TiNiSi (F-43m), -0.8% uniaxial strain along [111] / PBE / lowest optical phonon at the zone centre (negative if imaginary) 293.8 cm⁻¹
CeTi2Ga2Sb (P4mm) / PBE (remark: doubtful) / density of states within about 0.2 eV of the Fermi level 1.723 states/eV per atom
RhCoAs (Pnma), +2.4% uniaxial strain along [010] / PBEsol (remark: doubtful: it includes the strain energy of another functional's geometry) / energy relative to the unstrained cell 7.858 meV/atom
La₂Si₂O₇ (Fd3̄m, cubic), -0.8% uniaxial strain along [001] / r²SCAN+rVV10 / energy relative to the unstrained cell 0.509 meV/atom / uniaxial stress, positive in tension -1.794 GPa
Fe₇Ru (P6̄m2, hexagonal) / PBEsol / lowest optical phonon at the zone centre (negative if imaginary) 158.7 cm⁻¹
ordered GaP₀.₇₅As₀.₂₅ (Amm2, orthorhombic), at 3 GPa / PBE / volume 20.7 Å³ per atom
LaIn3 (Pm-3m) / PET-OMAD-S (machine-learned potential) / bulk modulus 58 GPa
AgSn₂ (Fm3̄m, cubic) / revPBE / volume 27.0 Å³ per atom
ordered Ta₀.₅Nb₀.₅N (Imm2, orthorhombic), Imm2 order with 58% unlike pairs / PBE / lattice constant a 5.783 Å / lattice constant b 8.867 Å / lattice constant c 5.119 Å / density 11.46 g/cm³ / mean distance to the nearest neighbour 2.232 Å
fluorite-type NiSi₂, +2.25% shear strain between [001] and [110] / PBE (remark: without LO-TO splitting) / highest zone-center phonon 321 cm⁻¹
PbSi (Fm3̄m, cubic) / PBEsol / density of states within about 0.2 eV of the Fermi level 0.588 states/eV per atom / mean Fermi velocity 13.33 10⁵ m/s
PbCd₂SSe₂ (P3̄m1, trigonal), +2.4% biaxial strain in the (0001) plane / WC / volume 24.2 Å³ per atom
Ti2Mo2CN (I-4m2), at 3 GPa / PBEsol / volume 12.2 Å³ per atom
SnGe3SeSTe2 (Pm) / PET-OMat-S (machine-learned potential) / formation energy -0.20 eV per atom
Fe₃Pt₂Co₃ (P4̄m2, tetragonal) / PBE / magnetic moment 1.77 μB per atom
ordered SnHfS₃.₅Se₀.₅ (P3m1, trigonal), on the lattice of Sn2Pt2S7Se / PBE+D3(BJ) / mean distance to the nearest neighbour 2.549 Å / mean distance from the Hf site to its 6 nearest neighbours 2.529 Å
greenockite (CdS) / PBE / shear modulus (Hill average) 17.50 GPa / Young's modulus (Hill average) 47.37 GPa / elastic constant C11 78.87 GPa / elastic constant C12 45.05 GPa / elastic constant C13 37.71 GPa; vs observed: shear modulus 15 GPa (hexagonal, 293 K, polycrystal average from single-crystal data), Young's modulus 45 GPa, C11 90.7 GPa, C12 52.08 GPa (B4 (α-ZnS type), 300 K), C13 51 GPa
ordered Ga₁.₅Al₀.₅NP (Cm, monoclinic), +2.25% shear strain between [010] and [100] / LDA / density of states within about 0.2 eV of the Fermi level 0.084 states/eV per atom
In2V2O3S3 (C2), +1.6% biaxial strain in the (001) plane / vdW-DF-C09 / density of states within about 0.2 eV of the Fermi level 0.432 states/eV per atom / spin polarisation near the Fermi level 83.44 % / largest spin moment on one atom 1.798 μB
ordered Sc₀.₅Ga₀.₅N (P3m1, trigonal), +1% biaxial strain in the (11-20) plane / PBE / energy relative to the unstrained cell 1.850 meV/atom / mean in-plane stress, positive in tension 2.370 GPa
L12 TiPd3 (Pm-3m) / PBEsol+SOC / mean Fermi velocity 2.376 10⁵ m/s
ordered Mg₀.₄Zn₀.₆O (R3m, rhombohedral) / PBE / density 4.378 g/cm³ / mean distance to the nearest neighbour 1.996 Å / lattice constant a 3.269 Å / lattice constant c 39.93 Å / mean distance from the Mg site to its 4 nearest neighbours 1.993 Å
Au₄Li (R3̄m, rhombohedral), -1.5% biaxial strain in the (0001) plane / PBE / strain normal to the (0001) plane 2.370 %
WRu4Ir (Amm2), -2.4% uniaxial strain along [100] / PBEsol / lattice constant a 4.206 Å / lattice constant b 2.744 Å / lattice constant c 14.22 Å / density 15.79 g/cm³ / mean distance to the nearest neighbour 2.624 Å / shortest distance from W to its first shell of neighbours 2.615 Å